First-principles data

cesium scandium cadmium bromide (CsScCdBr<sub>6</sub>) (#149) by LDA → lowest zone-centre optic mode frequency (negative when imaginary) 27.09 cm⁻¹
GaAg2Ce (Fm-3m) by GGA-PBEsol (remark: without LO-TO splitting) → highest phonon wavenumber at q = 0 (without LO–TO splitting) 145 cm⁻¹
intermetallic Au<sub>2</sub>AgZn (#65) by GGA-PBEsol → average volume per atom 16 Å³ per atom
titanium rhodium arsenide (TiRhAs) (#216) by PET-OMat-S (machine-learned potential) → average volume per atom 17 Å³ per atom; vs lab value: TiRhAs (Pnma): volume = 14.88 Å³/atom (diffraction)
calcium copper arsenide (CaCuAs) (#129) by OFR2 → electronic DOS in a window of about ±0.4 eV centered on the Fermi energy 0.103 states/eV per atom
Li5PS (P4/mmm), +0.8% uniaxial strain along [001] by r²SCAN (remark: without LO-TO splitting) → highest phonon wavenumber at q = 0 (without LO–TO splitting) 485 cm⁻¹
In<sub>2</sub>S<sub>2</sub>Te (#109) by GGA-PBEsol (remark: without LO-TO splitting) → highest phonon wavenumber at q = 0 (without LO–TO splitting) 335 cm⁻¹
ScCuSe2 (Pnma) by HSE → calculated E<sub>g</sub> (direct) 1.956 eV
Ag10InSn (C2/m), -3% biaxial strain in the (001) plane by PET-OMat-S (machine-learned potential) → E<sub>strained</sub> − E<sub>unstrained</sub> 3.625 meV atom⁻¹, average in-plane stress (tensile positive) -1.394 GPa
Pb2SnSe3 (Imm2) by LDA → calculated bandgap energy 0.0 eV; vs lab value: Pb2SnSe3 (alloy, Fm-3m): band gap = 0.1 eV (film, doped, 2 K, infrared Landau-level magneto-spectroscopy)
tungsten vanadium carbide (WVC<sub>2</sub>) (#38) by AM05 (remark: doubtful: it includes the strain energy of another functional's geometry) → ΔE<sub>f</sub> -0.2 eV/atom
barium scandium telluride (BaSc<sub>2</sub>Te<sub>4</sub>) (#66), on the lattice of BaIn2Te4 by r²SCAN+SOC → calculated E<sub>g</sub> (direct) 1.754 eV
In5GaP6 (P31m) by SCAN (remark: doubtful: it includes the strain energy of another functional's geometry) → ΔE<sub>f</sub> -0.3 eV/atom
WRhCu2 (P4/mmm) by GGA-PBEsol → Debye temperature (elastic) 280.9 K
MoPt3Al2 (P4/mmm) by SevenNet-l3i5 (machine-learned potential) → G<sub>H</sub> 43.41 GPa, Hill Young's modulus E<sub>H</sub> 120.5 GPa, c<sub>11</sub> 248.6 GPa, c<sub>12</sub> 174.8 GPa, c<sub>13</sub> 147.1 GPa, c<sub>33</sub> 201.7 GPa
intermetallic Ti<sub>2</sub>InAl<sub>3</sub> (#65) by LDA → average volume per atom 16 Å³ per atom
niobium selenide (Nb<sub>2</sub>Se) (#129) by PBEsol+DMFT → maximum long-time d-shell magnetic moment in the paramagnetic phase 0.061 μB, maximum instantaneous local moment of a d shell 1.728 μB, quasiparticle mass enhancement 1.106
potassium thallium vanadium selenide (K<sub>2</sub>TlVSe<sub>4</sub>) (#121), +2% uniaxial strain along [001] by LAK → calculated E<sub>g</sub> (direct) 1.614 eV
strontium indium tin oxide (SrIn<sub>2</sub>SnO<sub>6</sub>) (#146), on the lattice of CaIn2SnO6 by HSE → calculated bandgap energy 3.3 eV
AgGa<sub>3</sub>As<sub>2</sub>Te<sub>2</sub> (#115) by LDA → c<sub>44</sub> 28.52 GPa, Voigt-Reuss-Hill Poisson ratio ν<sub>VRH</sub> 0.324, polycrystalline longitudinal sound velocity 4.021 km/s, S-wave velocity of the polycrystalline material 2.050 km/s, Debye temperature (elastic) 231.7 K
SrSnSO<sub>6</sub> (#149) by r²SCAN+rVV10 → average volume per atom 13 Å³ per atom
Ta2ZrVN4 (P4mm) by HSE (remark: not the ground state; doubtful: it includes the strain energy of another functional's geometry) → ΔE<sub>f</sub> -1.2 eV/atom
W<sub>3</sub>VCN (#44), -1.5% biaxial strain in the (010) plane by rev-vdW-DF2 → electronic DOS in a window of about ±0.2 eV centered on the Fermi energy 0.400 states/eV per atom
rubidium tellurite (Rb<sub>2</sub>TeO<sub>3</sub>) (#150), +1.5% biaxial strain in the (0001) plane, other dimensions held by r²SCAN → calculated E<sub>g</sub> (direct) 4.094 eV